Simulation summary

At the r2SCAN+U+rVV10 level, LaCuO3 in Pm-3m shows a formation energy of -2.27 eV per atom.
According to r2SCAN meta-GGA, the (101̄4) facet of lithium niobate-type GeO₃Zn has a surface energy of 1.28 J/m².
According to HSE06 hybrid DFT, orthorhombic NaTaO3 in Pnma has a theoretical least direct gap of 4.23 eV. In experiments on NaTaO3 (Pnma), the band gap is 4.1 eV (orthorhombic, direct).
At the r2SCAN meta-GGA level, Ni3CoTe8 in C2/m shows a theoretical band gap of 0.00 eV.
According to r2SCAN meta-GGA, trigonal C₁₃O₄Zr₁₅ in P3̄m1, trigonal has a shear modulus of 98 GPa and a Young's modulus of 233 GPa.
According to r2SCAN+rVV10, orthorhombic BiLiS₂ in Cmme, orthorhombic has a binding energy of a hydrogen-like donor of 0.7 meV, an orbital radius of a hydrogen-like donor of 113.0 Å and a static permittivity that screens a point charge of 93.9.
At the r2SCAN+rVV10 level, triclinic Al₂I₁₃Nb₃Se in P1, triclinic shows a bulk modulus of 16 GPa.
At the HSE06 hybrid DFT level, triclinic RbCa₂Mo₂O₈(OH)·H₂O in P1, triclinic shows a formation energy of -2.10 eV per atom.
At the r2SCAN meta-GGA level, the (011) facet of orthorhombic HfSi₆Ti₂ in Cmcm, orthorhombic shows a surface energy of 1.56 J/m².
At the RPBE level, the (201) facet of monoclinic Co₂Ni₅ in C2/c, monoclinic shows an adsorption energy of H by RPBE of -0.40 eV, an adsorption energy of OH by RPBE of -0.06 eV and an adsorption energy of H less that of OH by RPBE of -0.34 eV.
According to r2SCAN+rVV10, the (111̄) facet of monoclinic As₁₀CdCs₄Sb₄ in C2, monoclinic (remark: perhaps lowered by a distortion) has a surface energy of 0.15 J/m².
According to r2SCANh, triclinic In₇O₂₄SbY₈ in P1̄, triclinic has a magnetic moment of 0.00 μB per atom.
At the HSE06 hybrid DFT level, trigonal BiMgO₆Sb in P312, trigonal shows a volume of 12.2 Å³ per atom.
At the r2SCANh level, monoclinic O₁₁Ta₂Te₂ in C2/c, monoclinic shows a formation energy of -1.93 eV per atom.
At the r2SCAN+rVV10 level, rhombohedral SbSiTe₃ in R3̄, rhombohedral shows a magnetic moment of 0.00 μB per atom.
According to B3LYP, rhombohedral C₁₆Ca₁₅N₃₂Sn in R3̄m, rhombohedral has a magnetic moment of 0.00 μB per atom.
At the r2SCAN meta-GGA level, rhombohedral Bi₂O₃ in R3, rhombohedral shows a bulk modulus of 47 GPa. Experiment gives Bi2O3 (alpha, monoclinic, P21/c) a bulk modulus of 85.4 GPa (powder, 300 K, high-pressure synchrotron XRD).
At the HSE06 hybrid DFT level, rhombohedral Ba₅Bi₂Te₂ in R3̄m, rhombohedral shows a theoretical least direct gap of 1.70 eV and a theoretical band gap with spin-orbit coupling of 1.21 eV.
According to G0W0 with spin-orbit coupling, tetragonal Ba₂O₆TaY in I4/m, tetragonal has a theoretical band gap of 5.52 eV. When Ba2O6TaY (Fm-3m) is measured, the band gap is 4.6 eV (powder, diffuse reflectance).
At the r2SCAN+rVV10 level, TlCO3 in R-3 shows a shear modulus of 17 GPa and a Young's modulus of 47 GPa.
At the r2SCAN meta-GGA level, the (01-15) surface of Sc5Hf2Ta3Os10 in R-3m shows a surface energy of 3.07 J/m².
At the r2SCAN, with faces that a learned potential relaxed and DFT didn't level, cubic Gd₂Hf₂O₇ in Fd3̄m, cubic (face: (1 0 0)) shows a formation energy of a 5 nm particle, from slabs that a learned potential relaxed and DFT didn't of -3.638 eV per atom.
According to HSE06 hybrid DFT, tetragonal Ba₄Ca₄F₁₉H₅Sr₄ in P4̄2m, tetragonal has a theoretical least direct gap of 4.07 eV, a theoretical band gap with spin-orbit coupling of 4.07 eV, a density of 3.95 g/cm³ and an energy above competing phases of 41 meV/atom.
According to r2SCAN+rVV10, tetragonal STl in I4/mcm, tetragonal has a bulk modulus of 34 GPa. Measurements on STl (I4/mcm) find a bulk modulus of 29 GPa (TlSe type (STl I), polycrystal, 298 K, high-pressure X-ray diffraction).
According to r2SCAN meta-GGA, monoclinic InMnPd₄ in P2/m, monoclinic has a magnetic moment of 0.00 μB per atom.
At the r2SCAN meta-GGA level, tetragonal Ir₃Si in I4/mcm, tetragonal shows a density of 18.32 g/cm³, an energy above competing phases of 28 meV/atom, a cohesive energy of 6.88 eV/atom and a states at Fermi level of 0.58 per eV per atom. In experiments on it, the density is 18.511 g/cm³ (X-ray).
At the r2SCAN meta-GGA level, monoclinic C₂TeY₂ in C2/m, monoclinic shows a formation energy of -0.93 eV per atom.
At the r2SCAN+U+rVV10 level, monoclinic O₁₃Re₂W₂ in C2, monoclinic shows a theoretical least direct gap of 3.00 eV and a theoretical band gap with spin-orbit coupling of 2.92 eV.
According to r2SCAN meta-GGA, a neutral vacancy on the indium sublattice in hexagonal InMn₂N in P6₃/mmc, hexagonal has a change of the net moment by a vacancy of 0.54 μB.
At the r2SCAN meta-GGA level, Ba2MgSnTe4 in P2/m shows a magnetic moment of 0.00 μB per atom.
According to HSE06 hybrid DFT, tetragonal Ba₄MnO₆ in I4/mmm, tetragonal has a theoretical band gap of 1.58 eV.
At the HSE06 with spin-orbit coupling where it matters, at 300 K level, ZnBeS2 in Pmn21 shows a density-of-states mass of the holes in HSE06 of 1.03 mₑ.